DFT results

When the (101) surface of Ta5W4Zn in P4/mmm (12.7 Å film) is calculated with HISS, the density of states within about 0.2 eV of the Fermi energy is 0.448 states/eV per atom.
When the H_{i}^× defect in AlLuY2O6 in R-3, No. 148 (periodic cell with 30 atoms) is calculated with TASK, the total magnetic moment per cell is 1 Bohr magnetons and the largest atomic spin magnetic moment is 0.402 Bohr magnetons.
We ran HSE06+D3(BJ) on GeNO2 in Pm, No. 6 and found that its theoretical largest eigenvalue gap in the neighborhood of the Fermi level is 4.973 eV and its theoretical E_LUMO − E_HOMO is 4.973 eV.
When a Cu4Ni2Ca(101) slab in I4/mmm, No. 139 (film thickness 7.6 Å) is calculated with DFT-r2SCAN, the average distance from each atom to its closest neighbor is 2.410 Å, the slab thickness d between the centres of the outermost atoms is 5.968 Å and the min. internuclear distance is 2.328 Å.
When B20 RuGe is calculated with HSE03, the theoretical largest eigenvalue gap in the neighborhood of the Fermi level is 0.479 eV and the theoretical E_LUMO − E_HOMO is 0.479 eV. Experiment gives it a band gap of 0.15 eV (B20 cubic, ceramic, electrical resistivity).
We ran DFT-PBEsol on ordered Cs0.2Rb0.8Br in Immm, No. 71 and found that its conduction-band effective mass is 0.37 m_e.
When a HgP2(11-20) slab in P6_3/mmc, No. 194 (film thickness 6.6 Å) is calculated with DFT-r2SCAN (remark: doubtful: it includes the strain energy of another functional's geometry), the surface energy γ is 0.53 J/m².
When the Ta_{Fe}^× defect in FeTaTi2 in P4/mmm, No. 123 (pure-element reservoirs, 32-atom supercell) is calculated with DFT-HSE06 (remark: doubtful: it includes the strain energy of another functional's geometry), the E_f is 1.50 eV.
We ran DFT-HSE06 on Cr2LiIO6 in R3, No. 146 and found that its net magnetization is 0.60 μB per atom.
We ran r²SCAN+SOC on the V_{Rh}^× defect (site 2 of 3) in Sn3GaRh4La2 in P-4m2, No. 115 (pure-element reservoirs, 30-atom supercell) (remark: doubtful: it includes the strain energy of another functional's geometry) and found that its E_f is 1.03 eV.
We ran rev-vdW-DF2 on the (110) surface of Ta2Pd in Fmmm (13.8 Å film) and found that its density of states within about 0.2 eV of the Fermi energy is 0.829 states/eV per atom.
We ran GAM on CoTa2Hf2Zr in I-4m2, No. 119 and found that its net magnetization is 0.11 μB per atom.
When Nb3B2 in P4/mbm is calculated with DFT-HSE06, the density of states within about 0.4 eV of the Fermi energy is 0.239 states/eV per atom.
When NaLiO2 in P63/mmc is calculated with HISS, the theoretical lowest direct bandgap is 4.888 eV.
When a TaBa2S2Se2(100) slab in I4/mmm, No. 139 (film thickness 9.5 Å) is calculated with DFT-r2SCAN, the average distance from each atom to its closest neighbor is 2.678 Å, the slab thickness d between the centres of the outermost atoms is 7.773 Å and the min. internuclear distance is 2.281 Å.
When a PtRhRu2(110) slab in P4mm, No. 99 (film thickness 3.8 Å) is calculated with DFT-PBEsol, the WF is 5.32 eV.
When the Mn_{Ir} defect in NiIrBaSi2 in I-4m2, No. 119 (site fraction 1/5) is calculated with DFT-HSE06 (remark: doubtful: it includes the strain energy of another functional's geometry), the substitutional energy is 2.98 eV.
We ran DFT-r2SCAN on a Cu3Mg2P(10-10) slab in P6_3/mmc, No. 194 (film thickness 8.6 Å) and found that its WF is 3.81 eV.
We ran DFT-r2SCAN on ZnPd7As2Te2 in C2/m, No. 12 and found that its lattice parameter a is 5.566 Å, its cell parameter along the b axis is 5.569 Å and its unit-cell edge length c is 14.84 Å.
We ran MS-B86bl on an atomically thin sheet of VTaSnS6 in Cm, No. 8 (layer count 1) (remark: doubtful: the average over energy may be far from the value at the Fermi level itself, and can even change the other way) and found that its density of states within about 0.2 eV of the Fermi energy is 0.127 states/eV per atom.
We ran r²SCAN+D3(BJ) on an atomically thin sheet of Pt3VS4Se4 in Pm, No. 6 (2L) (remark: doubtful) and found that its E_vac − E_CBM is 5.30 eV.
When the Br_{S} defect in Zn2CdSTe2 in Imm2, No. 44 (site fraction 1/5) is calculated with AM05 (remark: doubtful: it includes the strain energy of another functional's geometry), the substitutional energy is 0.92 eV.
We ran MACE-MPA-0 (machine-learned potential) on HfFe2PbO6 in Pmn2_1, No. 31 (remark: not the ground state) and found that its Voigt–Reuss–Hill shear modulus is 61.15 GPa, its aggregate Young's modulus Y (VRH) is 162.7 GPa, its isotropic Poisson ratio (VRH) is 0.330, its polycrystalline P-wave velocity is 5.434 km s⁻¹, its polycrystalline transverse sound velocity is 2.735 km s⁻¹ and its θD^el is 398.2 K.
We ran r²SCAN+rVV10 on the Ni_{Y}^× defect in Ga4ZnNi3Y2 in P-4m2, No. 115 (pure-element reservoirs, 30-atom supercell) (remark: doubtful: it includes the strain energy of another functional's geometry) and found that its E_f is 4.20 eV.